Calculated properties

Q: What does TM give for NiO (space group R-3m) (-0.75% uniaxial strain along [1-100])?
A: The maximum atom-resolved spin moment is 1.459 μ_B.
Experimentally, unstrained NiO (rhombohedral, R-3m) has an ordered moment of 2 μB (for Ni, neutron diffraction).

Q: What does DFT (r2SCAN) give for AgIn₅ (space group Cmmm, #65) (+0.8% equibiaxial strain in (100))?
A: The average DOS within approximately ±0.2 eV of the Fermi level is 0.411 states/eV per atom, the strain energy per atom is 0.707 meV per atom and the mean in-plane stress σ_∥ (positive = tensile) is 0.534 GPa.

Q: What does hybrid DFT (HSE06) give for A15 GeV₃ (space group Pm3̄n, #223)?
A: The mean atomic volume is 13.1 A^3/atom.
Experiment gives GeV3 (Pm-3n) a volume of 13.65 Å³/atom (diffraction).

Q: What does GFN1-xTB (tight binding) give for C₄Ge₃Si₅Ta₂ (space group R3m, #160) (under 1 GPa)?
A: The average DOS within approximately ±0.4 eV of the Fermi level is 0.524 states/eV per atom.

Q: What does DFT (r2SCAN) give for Y5AgSe8 (space group I-4)?
A: The effective mass of electrons is 1.02 m₀.

Q: What does PET-OMat-S (machine-learned potential) give for Co₃Ge₃RuSi (space group R3, #146)?
A: The bulk modulus B_0 is 159 GPa.

Q: What does DFT (LDA) give for HfNi₂Si₂ (space group I4/mmm, #139)?
A: The computed energy gap is 0.00 eV.

Task: estimate the r2SCAN+D3(BJ) result for C₂F₂O₄Xe (space group C2/m, #12) (under biaxial strain of -4.5% in the (100) plane, other dimensions fixed).
Answer: computed smallest direct gap 3.784 eV